At the DFT-r2SCAN level, rock-salt RbI (Fm-3m) shows a calculated density of 3.475 g/cc, a ⟨dNN⟩ of 3.702 Å, a lattice constant a of 7.404 Å and an avg. NN distance at the Rb site (6 neighbors) of 3.702 Å. Experiment gives it a density of 3.55 g/cm³ (cubic, 298 K) and a = 7.34 Å.

At the DFT-PBEsol level, Al8CuNiTa2 (P4/mmm) shows a calculated density of 5.258 g/cc, a ⟨dNN⟩ of 2.619 Å, a lattice constant a of 6.343 Å, a length of lattice vector c of 5.495 Å and an avg. NN distance at the Ta site (10 neighbors) of 2.653 Å.

According to DFT (LDA), HgMgS8Tm4 (F-43m) has a calculated density of 5.946 g/cc, a ⟨dNN⟩ of 2.530 Å, a lattice constant a of 10.89 Å and an avg. NN distance at the Mg site (4 neighbors) of 2.455 Å.

According to DFT-PBEsol, B1 NSc has a calculated density of 4.401 g/cc and a lattice constant a of 4.465 Å. Experimentally, it has a density of 4.21 g/cm³ (B1) and a = 4.5 Å (rock salt).

According to rev-vdW-DF2, Ge2InSbTe5 (R3m) has a calculated density of 6.235 g/cc, a ⟨dNN⟩ of 2.928 Å, a lattice constant a of 4.233 Å, a length of lattice vector c of 52.51 Å and an avg. NN distance at the In site (6 neighbors) of 3.038 Å. Experimentally, Ge2InSbTe5 (trigonal, P-3m1) has a density of 6.4356 g/cm³ (X-ray density from lattice parameters).

At the DFT-PBE level, Mg4ScY3 (Im-3m) shows a calculated density of 3.204 g/cc, a ⟨dNN⟩ of 3.253 Å, a lattice constant a of 7.512 Å and an avg. NN distance at the Mg site (8 neighbors) of 3.253 Å.

According to DFT (LDA), HfSi4Ta (F222) has a calculated density of 8.868 g/cc, a ⟨dNN⟩ of 2.560 Å, a lattice constant a of 4.875 Å, a b-axis lattice constant of 8.369 Å, a length of lattice vector c of 8.661 Å and an avg. NN distance at the Hf site (14 neighbors) of 2.874 Å.

At the DFT-PBEsol level, ScPb2NbO6 (Amm2) shows a calculated density of 7.848 g/cc, a ⟨dNN⟩ of 2.031 Å, a lattice constant a of 8.033 Å, a b-axis lattice constant of 5.794 Å, a length of lattice vector c of 5.894 Å and an avg. NN distance at the Sc site (6 neighbors) of 2.093 Å.

According to DFT-PBEsol, Pt3Au (Pm-3m) has a calculated density of 21.03 g/cc, a ⟨dNN⟩ of 2.795 Å, a lattice constant a of 3.953 Å and an avg. NN distance at the Pt site (12 neighbors) of 2.795 Å.

According to DFT-PBEsol, Ga2N5Sc2Y (I4mm) has a calculated density of 5.643 g/cc, a ⟨dNN⟩ of 2.103 Å, a lattice constant a of 3.161 Å, a length of lattice vector c of 22.87 Å and an avg. NN distance at the Ga site (6 neighbors) of 2.258 Å.

At the DFT-PBEsol level, Al2O5Si (Cmcm) shows a calculated density of 3.616 g/cc, a ⟨dNN⟩ of 1.783 Å, a lattice constant a of 3.550 Å, a b-axis lattice constant of 9.214 Å, a length of lattice vector c of 9.099 Å and a shortest interatomic distance involving Al of 1.815 Å. Experimentally, Al2O5Si (andalusite, Pnnm) has a density of 3145 kg/m³ (single crystal).

According to DFT-PBE, Hf3O8Sn (P4/mmm) has a calculated density of 9.761 g/cc, a ⟨dNN⟩ of 2.209 Å, a lattice constant a of 3.610 Å, a length of lattice vector c of 10.21 Å and an avg. NN distance at the Sn site (8 neighbors) of 2.216 Å.

According to DFT-r2SCAN, LaTiO2Se (P4/mmm) has a calculated density of 6.051 g/cc, a ⟨dNN⟩ of 2.286 Å, a lattice constant a of 4.049 Å, a length of lattice vector c of 4.985 Å and an avg. NN distance at the Se site (2 neighbors) of 2.493 Å.

According to DFT-PBE, Si7Sn (R3m) has a calculated density of 2.957 g/cc, a ⟨dNN⟩ of 2.389 Å, a lattice constant a of 3.964 Å, a length of lattice vector c of 39.03 Å and an avg. NN distance at the Sn site (4 neighbors) of 2.542 Å.

At the DFT-PBEsol level, CrMoN2 (R-3m) (remark: not the ground state) shows a calculated density of 7.899 g/cc, a ⟨dNN⟩ of 2.070 Å, a lattice constant a of 2.921 Å, a length of lattice vector c of 15.01 Å and an avg. NN distance at the Cr site (6 neighbors) of 2.038 Å.

At the DFT-PBE level, InNa7O4 (P2/m) shows a calculated density of 2.149 g/cc, a ⟨dNN⟩ of 2.195 Å, a lattice constant a of 5.604 Å, a b-axis lattice constant of 6.871 Å, a length of lattice vector c of 6.818 Å and a conventional-cell β of 90.59 °.